DFT results

With rSCAN, we obtain for a bismuth substitutional on antimony (Bi_Sb) in a sheet of Sb2SnTe4 (1 in 8) an EA of 4.28 eV. With HSE03, we obtain for the Cu2O (111) surface [#224] (7.3 Å film) an EA of 3.91 eV. Experiment gives Cu2O (cuprite, Pn-3m) an electron affinity of 3.2 eV. Calculations on a sheet of monoclinic InSe [C2/m] (3 layers) with PBE+D3 yield an EA of 4.06 eV. When InSe (layered, R3m) is measured, the electron affinity is 4.45 eV (few layers). With HSE06@PBE, we obtain for a sheet of BiSbSeTe2 [R3m] (3 layers) (remark: doubtful) an EA of 4.33 eV. Calculations on the β-N4Si3 (0001) surface (7.3 Å film) with LAK yield an EA of 3.52 eV. Experiment gives N4Si3 (amorphous) an electron affinity of 2.1 eV. Calculations on the m-HfO2 (010) surface (10.4 Å film) with DFT-PBE yield an EA of 1.97 eV. Measurements on HfO2 (phase not stated) find an electron affinity of 2.7 eV. With HSE06+D3(BJ)-ATM, we obtain for a 2D sheet of AsCl2PSn2 [#6] (2 layers) (remark: doubtful) an EA of 3.83 eV. Calculations on a 2D sheet of CSi with DFT-PBE yield an EA of 2.51 eV.